Simulation summary

We ran r2SCAN on orthorhombic PdCuKO₂ (Imma) and found that its cell volume per atom is 17 Å3/atom.

We ran r2SCAN on monoclinic TiAg₂F₇ (C2/c) and found that its cell volume per atom is 13 Å3/atom.

We ran r2SCAN+U on trigonal NpScYO₆ (P3̄1c) and found that its cell volume per atom is 14 Å3/atom.

We ran r2SCAN on orthorhombic Sn₃In₁₃ (Amm2) and found that its cell volume per atom is 27 Å3/atom.

When Sc2Co3Al9 (Cmcm) is calculated with r2SCAN, the cell volume per atom is 15 Å3/atom.

We ran r2SCAN+rVV10 on TlHoS2 (R-3m) and found that its cell volume per atom is 25 Å3/atom.

When tetragonal Mn₂MgS₄ (I4₁/amd) is calculated with r2SCAN, the cell volume per atom is 20 Å3/atom.

We ran r2SCAN on YNi2In2 (P4/nmm) and found that its cell volume per atom is 19 Å3/atom.

We ran r2SCAN on rhombohedral GaTl₂CsF₆ (R3̄m) and found that its cell volume per atom is 21 Å3/atom.

When tetragonal SnAl₄Ga₃Ba₂ (P4̄m2) is calculated with r2SCAN, the cell volume per atom is 24 Å3/atom.

When rhombohedral Au₃Pd₃Sc₂ (R32) is calculated with r2SCAN, the cell volume per atom is 17 Å3/atom.

When monoclinic Rb₂TeBr₄F₂ (C2/m) is calculated with r2SCAN+rVV10, the cell volume per atom is 29 Å3/atom.

When CaTaO2N (P21/c) is calculated with r2SCAN, the cell volume per atom is 12 Å3/atom.

When monoclinic bismuth(III) telluride (C2/m) is calculated with r2SCAN+rVV10, the cell volume per atom is 35 Å3/atom. Experimentally, Bi2Te3 (R-3m) has a volume of 33.87 Å³/atom (diffraction).

We ran r2SCAN on tetragonal TbErP₂O₈ (I4̄m2) and found that its cell volume per atom is 12 Å3/atom.

We ran r2SCAN on rhombohedral PaMn₄CuS₈ (R3m) and found that its cell volume per atom is 20 Å3/atom.

When La2Ni4AlGe3 (P-4m2) is calculated with r2SCAN, the cell volume per atom is 17 Å3/atom.

We ran r2SCAN+rVV10 on monoclinic Pu₂LaCs₃Se₆ (C2/m) and found that its cell volume per atom is 34 Å3/atom.

We ran r2SCAN on triclinic BiIn₃Mg₂ (P1̄) and found that its cell volume per atom is 26 Å3/atom.

We ran r2SCAN on hexagonal Hg₃Er (P6₃/mmc) and found that its cell volume per atom is 23 Å3/atom.

We ran r2SCAN+U+rVV10 on orthorhombic MnCuTl₂Br₅ (Cmc2₁) and found that its cell volume per atom is 28 Å3/atom.

When orthorhombic Bi₂AlLi₃ (Ibam) is calculated with r2SCAN, the cell volume per atom is 23 Å3/atom.

We ran r2SCAN on orthorhombic NiZrAs (Pnma) and found that its cell volume per atom is 15 Å3/atom.

When rhombohedral ordered PbSe₀.₅S₀.₅ (R3̄m) is calculated with r2SCAN+rVV10, the cell volume per atom is 28 Å3/atom.